{"formula": "S1 Sc2 Te1", "sg": "R3m", "xc": "PBEsol", "wavenumber of the lowest-lying optical phonon at the Brillouin zone centre (negative if imaginary) [cm^-1]": 145.4}
{"formula": "Ca1 Cu1 Ir1 La1", "sg": "Amm2", "xc": "HSE06", "transverse wave speed cT in a polycrystalline solid [km/s]": 1.939, "ΘD (elastic) [K]": 224.0}
{"formula": "BeS (beryllium monosulfide)", "sg": "P42/mnm", "xc": "LDA", "B0 [GPa]": 94, "expt.": "BeS (F-43m): bulk modulus 105 GPa"}
{"formula": "Sr2MoWO8", "sg": "I-4", "xc": "r2SCAN", "lattice thermal conductivity (κxx + κyy + κzz)/3 at 300 K [W/mK]": 3.042, "κ_lat ⊥ c at 300 K [W/mK]": 3.165, "c-axis lattice thermal conductivity at 300 K [W/mK]": 2.795, "average lattice thermal conductivity of the isotopically pure crystal at 300 K [W/mK]": 3.063}
{"formula": "Ag5 Au1", "sg": "Pmmm", "xc": "HSE06", "formation enthalpy [eV atom⁻¹]": 0.0}
{"formula": "LiInTe2", "sg": "P-3m1", "case": "-0.75% uniaxial strain along [11-20]", "xc": "PBEsol", "remark": "doubtful: the gap is so narrow that the bands may be crossed or inverted", "calculated band gap [eV]": 0.1, "expt.": "unstrained LiInTe2 (tetragonal, I-42d): band gap 1.5 eV (direct)"}
{"formula": "Hf1 O8 Si1 Sn2", "sg": "Cmmm", "case": "at the lattice parameters of Sn2GeSiO8", "xc": "DD-RSH-CAM+SOC", "calculated smallest valence-to-conduction band gap at the same k-point [eV]": 6.551}
{"formula": "Cr2 Tl1", "sg": "I4/mmm", "xc": "PBEsol", "density of states N(E) averaged over approximately EF ± 0.2 eV [states/eV per atom]": 0.929, "Fermi-surface average of vF [10⁵ m/s]": 2.953, "Hill shear modulus [GPa]": 70.54, "E_VRH [GPa]": 185.7, "elastic stiffness coefficient c11 [GPa]": 292.4, "elastic stiffness coefficient c12 [GPa]": 104.1}
{"formula": "Ag2 Ga1 In1 Se4", "sg": "I-4", "xc": "HSE06", "calculated band gap [eV]": 1.2, "expt.": "AgGa0.5In0.5Se2 (alloy, I-42d): band gap 1.4 eV (optical transmission edge)"}
{"formula": "O4 Sn1 Zr1", "sg": "Cmmm", "xc": "HSE06", "calculated band gap [eV]": 3.9}
{"formula": "Al1 As2 Ga2 P1", "sg": "P3m1", "xc": "PBEsol", "transverse wave speed cT in a polycrystalline solid [km/s]": 3.184, "ΘD (elastic) [K]": 376.5}
{"formula": "NiAs-type TiAs", "sg": "P63/mmc", "case": "at 4 GPa", "xc": "r2SCAN+rVV10", "atomic volume [Å³ per atom]": 17}
{"formula": "Cd1 F6 Pb1", "sg": "R-3", "xc": "PET-MAD-S 1.6 (machine-learned potential)", "atomic volume [Å³ per atom]": 16}
{"formula": "Ca1 P4 Sr2 Zn2", "sg": "C2/m", "xc": "GAM", "atomic volume [Å³ per atom]": 22}
{"formula": "wurtzite gallium monoarsenide", "case": "(11-20)-plane biaxial strain: -1.5%", "xc": "LDA", "atomic volume [Å³ per atom]": 22, "expt.": "unstrained GaAs (F-43m): volume 22.59 Å³/atom (diffraction)"}
{"formula": "Mo1 S4 Te4 W3", "sg": "P3m1", "case": "-3% (0001) biaxial strain, out-of-plane dimension fixed", "xc": "PET-OMAD-S+D3(BJ) (machine-learned potential)", "wavenumber of the lowest-lying optical phonon at the Brillouin zone centre (negative if imaginary) [cm^-1]": 23.67}
{"formula": "ZnMg3", "sg": "P-6m2", "xc": "HSE06", "calculated band gap [eV]": 0.0}
{"formula": "O3 Pd1 Sr1", "sg": "C2/m", "xc": "PBEsol", "B0 [GPa]": 88}
{"formula": "Ag3 Bi1 Se4", "sg": "P-43m", "xc": "LDA", "remark": "without LO-TO splitting", "top zone-centre optical mode [cm^-1]": 192}
{"formula": "Ca1 Ni4 O8", "sg": "R-3m", "case": "(0001)-plane biaxial strain: +1%", "xc": "PBEsol", "remark": "without LO-TO splitting", "top zone-centre optical mode [cm^-1]": 601}
{"formula": "B4 Hf1 Y1", "sg": "Immm", "xc": "SevenNet-0 (machine-learned potential)", "wavenumber of the lowest-lying optical phonon at the Brillouin zone centre (negative if imaginary) [cm^-1]": 149.6}
{"formula": "Ni5 V1", "sg": "Cmmm", "xc": "HSE06", "remark": "without LO-TO splitting", "top zone-centre optical mode [cm^-1]": 293}
{"formula": "C1 Ge2 Mo2 Sn1", "sg": "I-4m2", "xc": "MS-B86bl", "atomic volume [Å³ per atom]": 19}
{"formula": "In1 N3 Sc2", "sg": "P2/m", "xc": "PBEsol", "Hill shear modulus [GPa]": 130.9, "E_VRH [GPa]": 322.6, "νH": 0.232, "longitudinal sound speed in the polycrystalline material [km/s]": 8.012, "transverse wave speed cT in a polycrystalline solid [km/s]": 4.731}
{"formula": "Cu2 Lu1 O2 Sc1 Te2", "sg": "P4mm", "xc": "PBEsol", "remark": "without LO-TO splitting", "top zone-centre optical mode [cm^-1]": 515}
{"formula": "Ga2Te3 (gallium sesquitelluride)", "sg": "I41md", "case": "(001)-plane biaxial strain: +0.75%", "xc": "rev-vdW-DF2", "atomic volume [Å³ per atom]": 36}
{"formula": "Be2Cd2Se3S", "sg": "Cm", "xc": "r2SCAN+D3(BJ)", "average electron effective mass [m_0]": 0.20}
{"formula": "Ba2 O4 V1", "sg": "I4/mmm", "case": "(100)-plane biaxial strain: +2%", "xc": "r2SCAN", "atomic volume [Å³ per atom]": 16}
{"formula": "As2 Ga3 In3 Sb4", "sg": "Pmm2", "xc": "HSE06", "calculated smallest valence-to-conduction band gap at the same k-point [eV]": 0.213}
{"formula": "Hg2 S1 Se1 Te1 Zn1", "sg": "P21", "xc": "PET-MAD-S 1.6 (machine-learned potential)", "wavenumber of the lowest-lying optical phonon at the Brillouin zone centre (negative if imaginary) [cm^-1]": 21.07}
{"formula": "As4 Os1 Ru1", "sg": "P2/m", "xc": "OFR2", "formation enthalpy [eV atom⁻¹]": -0.4}
{"formula": "Ag4 Mg3 Ti1", "sg": "P4/mmm", "xc": "LDA", "density of states N(E) averaged over approximately EF ± 0.2 eV [states/eV per atom]": 0.603}